Formula	Symmetry	Functional	Formation enthalpy [eV per atom]	measured
orthorhombic CaPbAl<sub>4</sub>O<sub>8</sub>	No. 44	DFT (r2SCAN)	-3.00	-
rhombohedral strontium nitride chloride (Sr<sub>2</sub>NCl)	No. 166	DFT (r2SCAN)	-1.68	-
tetragonal LiScSn<sub>2</sub>	No. 123	DFT (r2SCAN)	-0.51	-
orthorhombic Cu<sub>2</sub>GeSe<sub>2</sub>S	No. 36	DFT (r2SCAN)	-0.31	-
Mg2Ni2H5	P4/mmm	DFT-PBEsol	-0.26	-
orthorhombic KAuTl<sub>4</sub>	No. 51	DFT (r2SCAN)	-0.15	-
triclinic V<sub>8</sub>O<sub>15</sub>	No. 2	r2SCAN+U	-2.48	formation enthalpy = -5490 kJ/mol (powder, 298.15 K, combustion calorimetry)
orthorhombic Dy<sub>3</sub>Co<sub>2</sub>Si<sub>3</sub>	No. 63	DFT (r2SCAN)	-0.74	-
Ti4As3	I-43d	DFT (r2SCAN)	-0.99	-
monoclinic GdHfF<sub>7</sub>	No. 4	r2SCAN+rVV10	-4.23	-
orthorhombic La<sub>3</sub>Co	No. 62	DFT-PBEsol	-0.09	-
RbHTeO3	P-1	DFT (r2SCAN)	-1.36	-